{"formula": "InGa2AlP4", "sg": "P-4m2", "xc": "GW (G0W0 from PBEsol)", "calculated smallest valence-to-conduction band gap at the same k-point [eV]": 1.961}
{"formula": "osbornite (TiN)", "case": "biaxial ε_∥ = -1.5%, (001) plane", "lab value": "unstrained TiN (Fm-3m): volume 9.49 Å³/atom (diffraction)", "xc": "LDA", "volume [Å³/atom]": 8.9}
{"formula": "In2GaNAs2", "sg": "P3m1", "xc": "MACE-MPA-0 (machine-learned potential)", "ΔE_f [eV atom⁻¹]": -0.04}
{"formula": "Al3V3N8", "sg": "Pm", "case": "+1.5% biaxial strain in the (100) plane", "xc": "SevenNet-l3i5 (machine-learned potential)", "strain energy [meV per atom]": 3.363, "average in-plane stress (σ_xx + σ_yy)/2 (tensile > 0) [GPa]": 2.953}
{"formula": "ScB2N3", "sg": "No. 156", "xc": "HSE06", "calculated E_gap [eV]": 2.53}
{"formula": "ordered MgS0.5Se0.5", "sg": "No. 156", "xc": "revPBE", "volume [Å³/atom]": 25.5}
{"formula": "SnO", "case": "sheet, -3% uniaxial strain along a shortest lattice vector", "xc": "HSE06@PBE", "calculated E_gap [eV]": 3.88}
{"formula": "ordered In0.5Sc0.25Al0.25N", "sg": "No. 6", "xc": "PBE", "⟨d_NN⟩ (Sc site, 4-fold coordination) [angstrom]": 2.132}
{"formula": "CeB6", "sg": "No. 221", "lab value": "ordered moment 0.7 μB (CaB6 type, for Ce, 1.3 K)", "xc": "revPBE+U", "maximum local spin moment [Bohr magnetons]": 0.692}
{"formula": "Y4PSe3", "sg": "No. 221", "xc": "PBE", "bulk modulus B [GPa]": 82}
{"formula": "C54-TiSi2", "case": "biaxial ε_∥ = +1%, (001) plane", "lab value": "unstrained TiSi2 (Fddd): volume 14.14 Å³/atom (diffraction)", "xc": "PBE", "volume [Å³/atom]": 14.4}
{"formula": "CaZrPd4Bi2", "sg": "R-3m", "case": "at 8 GPa", "xc": "PBEsol", "volume change [%]": -7.088}
{"formula": "ordered In0.25Ga0.75Se", "sg": "No. 156", "case": "biaxial ε_∥ = -1%, (0001) plane", "xc": "PBE+D3(BJ)", "remark": "without LO-TO splitting", "maximum zone-center phonon frequency (no LO-TO splitting) [1/cm]": 301}
{"formula": "CsKPtF6", "sg": "F-43m", "xc": "PBEsol", "remark": "doubtful", "reciprocal of the direction-averaged inverse hole effective mass [mₑ]": 8.130}
{"formula": "Zr4Ti2NbMoSi8", "sg": "Cm", "case": "-2.4% uniaxial strain along [010]", "xc": "PBE", "density of states N(E) averaged over approximately E_F ± 0.4 eV [states/eV per atom]": 0.488, "strain energy [meV per atom]": 5.578, "uniaxial normal stress (compression negative) [GPa]": -4.479}
{"formula": "CsBr", "sg": "No. 225", "case": "same cell size and shape as RbBr", "lab value": "unstrained CsBr (Pm-3m): band gap 7.3 eV", "xc": "HSE06", "calculated smallest valence-to-conduction band gap at the same k-point [eV]": 5.907}
{"formula": "Ti3Zn", "sg": "No. 221", "xc": "MACE-MPA-0 (machine-learned potential)", "volume [Å³/atom]": 16.2}
{"formula": "MgPbZnS3", "sg": "No. 156", "xc": "PET-MAD-S 1.6 (machine-learned potential)", "ΔE_f [eV atom⁻¹]": -0.98}
{"formula": "ZrSnSe4", "sg": "No. 65", "case": "at 4.5 GPa", "xc": "PBEsol", "density of states N(E) averaged over approximately E_F ± 0.2 eV [states/eV per atom]": 0.168}
{"formula": "Ti2WNiSi4", "sg": "No. 6", "case": "under biaxial strain of -3% in the (100) plane, other dimensions fixed", "xc": "PBEsol", "average nearest-neighbor distance [angstrom]": 2.363, "shortest bond length from Ni to its first coordination sphere [angstrom]": 2.268, "maximum first-shell Ni–neighbour separation r_max [angstrom]": 2.860}
{"formula": "sulvanite-type Cu3TaSe4", "case": "uniaxial strain ε = +2.4% along [111]", "xc": "PBEsol", "reciprocal of the direction-averaged inverse hole effective mass [mₑ]": 0.600, "strain energy [meV per atom]": 1.998, "uniaxial normal stress (compression negative) [GPa]": 1.219}
{"formula": "MnFeNi2", "sg": "No. 47", "case": "biaxial ε_∥ = -2.4%, (001) plane", "xc": "PBEsol", "volume [Å³/atom]": 10.5}
{"formula": "CaPbZrTiO6", "sg": "No. 25", "xc": "MACE-MPA-0 (machine-learned potential)", "remark": "doubtful: it relaxed to a cell whose proportions differ from the given one's by over 8%", "volume [Å³/atom]": 14.6}
{"formula": "sulvanite Cu3VS4", "lab value": "volume 19.59 Å³/atom (diffraction)", "xc": "PET-OMat-S (machine-learned potential)", "volume [Å³/atom]": 19.8}